Simulation summary

B2 MgAg in Pm-3m | DFT (r2SCAN) | cell volume per atom: 18.0 Å3/atom [lab value: volume 18.00 Å³/atom (diffraction)]
CaSb₂S₄ in R3̄m | r²SCAN+rVV10 | cell volume per atom: 24.2 Å3/atom
Sm₄Mn₂Sb₃O₄ in I4/mmm | DFT (r2SCAN) | cell volume per atom: 20.6 Å3/atom
CuSiP₂ in I4̄2d | DFT (r2SCAN) | cell volume per atom: 17.7 Å3/atom
K₂SiF₆ in P3̄m1 | DFT (r2SCAN) | cell volume per atom: 13.3 Å3/atom [lab value: K2SiF6 (Fm-3m): volume 14.99 Å³/atom (diffraction)]
Bi₂ZrMoO₈ in C2 | hybrid DFT (HSE06) | cell volume per atom: 13.4 Å3/atom
Ti₂Cu₂Ga in P4/mbm | DFT (r2SCAN) | cell volume per atom: 14.5 Å3/atom
Li₂CuO₂ in C2/m | DFT (r2SCAN) | cell volume per atom: 9.1 Å3/atom [lab value: Li2CuO2 (Immm): volume 9.62 Å³/atom (diffraction)]
RbAuH₂ in I4/mcm | r²SCAN+rVV10 | cell volume per atom: 18.6 Å3/atom
ordered BiBr₁.₅Cl₁.₅ in P3̄ | r²SCAN+rVV10 | cell volume per atom: 29.5 Å3/atom
Mn₂Pt₄P in I4/mmm | DFT (r2SCAN) | cell volume per atom: 15.0 Å3/atom
Sr₂H₃Br in P3̄m1 | DFT (r2SCAN) | cell volume per atom: 18.1 Å3/atom
KNaAl2Te4 in I422 | r²SCAN+rVV10 | cell volume per atom: 30.3 Å3/atom
Ra₃SnSe₃S in Cmc2₁ | r²SCAN+rVV10 | cell volume per atom: 34.1 Å3/atom
Ti3In4 in P4/mbm | DFT (PBEsol) | cell volume per atom: 20.3 Å3/atom
TiTa₇ in I4/mmm | DFT (r2SCAN) | cell volume per atom: 18.0 Å3/atom